galena (PbS) [Fm-3m] by SevenNet-l3i5 (machine-learned potential) → mean atomic volume 27.1 A^3/atom; vs measured: volume = 25.86 Å³/atom (120 K, diffraction)